Computed values

AgTi4 [I4/mmm] by vdW-DF3-opt1 → mean atomic volume 16.6 Å³/atom
HfPd2Al [I4/mmm] by PET-OMAD-S (machine-learned potential) → structural energy difference relative to the Fm-3m form -0.20 meV/atom
ordered AlP0.5As0.5 [#31] by DFT-r2SCAN (remark: without LO-TO splitting) → highest optical phonon frequency at Γ 433 1/cm
PtRh2ScB [#123] by MS0 → formation enthalpy -0.83 eV/atom
Mg6SSe2Te3 [#6], -1.2% biaxial strain in the (100) plane by DFT-HSE06 → calculated band gap 2.75 eV
TaKF6 [#166] by GW (G0W0@HSE06) → calculated lowest direct bandgap 11.38 eV
Ti2HfSiC4 [#156], +1.6% biaxial strain in the (0001) plane by DFT-r2SCAN (remark: doubtful) → static dielectric constant 22.9
ordered HgS0.2Se0.2Te0.6 [#160], -1% uniaxial strain along [0001] by SOGGA (remark: without LO-TO splitting) → highest optical phonon frequency at Γ 246 1/cm
alpha-GeTe [R3m], -1.6% biaxial strain in the (10-10) plane by DFT (LDA) → strain energy Es 3.969 meV/atom, half-trace of the in-plane stress tensor (compression negative) -1.528 GPa
Zr2ScN3 [#12] by DFT-PBEsol → mean atomic volume 11.6 Å³/atom
Ra4SbP3H4 [#160] by DFT-PBEsol → mean atomic volume 27.4 Å³/atom
orthorhombic PtSi, +2.25% shear strain between [010] and [100] by DFT-r2SCAN (remark: without LO-TO splitting) → highest optical phonon frequency at Γ 411 1/cm
RbInI2 [C2/c] by DFT-HSE06 → calculated band gap 2.78 eV
ordered Ga0.2In0.8N [#119] by revPBE0 → calculated band gap 1.40 eV [experimental value: Ga0.2In0.8N (alloy, P63mc): band gap 0.98 eV (film, 10 K, photoluminescence)]
Ti2SiGe [Cmmm] by DFT-HSE06 (remark: doubtful: it includes the strain energy of another functional's geometry) → formation enthalpy -0.54 eV/atom
BaSrOsH6 [F-43m] by HISS → longitudinal sound velocity vl (polycrystalline) 3.889 km s⁻¹, speed of sound (shear waves, polycrystal) 2.171 km s⁻¹, Debye temperature from elastic constants 304.0 K